{"formula": "BaPuO3", "sg": "Pnma", "case": "(100) surface, ending in 2 O over BaO", "xc": "r2SCAN", "outward relaxation of surface O atoms relative to the slab center [Å]": -0.51}
{"formula": "monoclinic yttrium cobalt oxide (YCo3O6)", "sg": "C2/m", "case": "interstitial oxygen", "xc": "r2SCAN with HSE06 band edges", "remark": "further charges may be stable", "unpaired electron count at charge 0": 0.00, "unpaired electron count at charge -1": 1, "unpaired electron count at charge -2": 0.00}
{"formula": "MoN", "sg": "Pm-3m", "xc": "r2SCAN", "V/N [A^3/atom]": 11.4, "experimental value": "MoN (P63mc): volume = 10.01 Å³/atom (diffraction)"}
{"formula": "CuGaTe0.75Se1.25", "sg": "I-42d", "case": "randomly substituted solid solution", "xc": "HSE06", "calculated band gap [eV]": 1.23}